First-principles data

We ran rVV10 on C$_{10}$H$_{10}$Br$_2$N$_2$Pd in C2/m, #12 (-1% biaxial strain in the (100) plane) and found that its cell volume per atom is 11.7 Å³/atom.

When Co2Al3 in I4/mmm is calculated with DFT-PBEsol, the cell volume per atom is 12.1 Å³/atom.

When BiSn$_4$Au$_5$ in P3m1, #156 is calculated with BEEF-vdW, the cell volume per atom is 26.2 Å³/atom.

When C$_{14}$H$_4$S$_{12}$ in P$\bar{1}$, #2 is calculated with rVV10, the cell volume per atom is 15.2 Å³/atom. Experimentally, it has a volume of 15.67 Å³/atom (292 K, diffraction).

We ran EAM (force field) on Ti3Mo4 in I4/mmm (at 10 GPa) and found that its cell volume per atom is 15.5 Å³/atom.

When Sn4C2AsSe in P-6m2 is calculated with DFT-r2SCAN, the cell volume per atom is 18.8 Å³/atom.

When Sb$_6$S$_4$Se$_2$Te$_3$ in Cm, #8 is calculated with rev-vdW-DF2, the cell volume per atom is 27.9 Å³/atom.

We ran rev-vdW-DF2 on Bi$_4$Ge$_3$O$_{12}$ in I4/mmm, #139 (+4.5% uniaxial strain along [110]) and found that its cell volume per atom is 12.3 Å³/atom. Measurements on unstrained Bi4Ge3O12 (I-43d) find a volume of 15.22 Å³/atom (diffraction).

We ran DFT-PBEsol on SnPb$_3$Te$_4$ in Cmmm, #65 and found that its cell volume per atom is 32.9 Å³/atom.

We ran DFT-PBEsol on SiGeS4 in I-4 and found that its cell volume per atom is 22.5 Å³/atom.

We ran CHGNet 0.3.0 (machine-learned potential) on Nb2NiPt in P2/m (-0.75% biaxial strain in the (001) plane) and found that its cell volume per atom is 15.9 Å³/atom.

When FeHfBC in P4/nmm, #129 is calculated with DFT-PBEsol (remark: not the ground state), the cell volume per atom is 10.3 Å³/atom.